Simulation summary

rVV10 predicts that tarapacaite (dipotassium chromate) has a calculated electronic band gap of 2.82 eV.
rVV10 gives zincblende cadmium monosulfide a cell volume per atom of 26.1 Å³/atom. As measured, it has a volume of 24.81 Å³/atom (diffraction).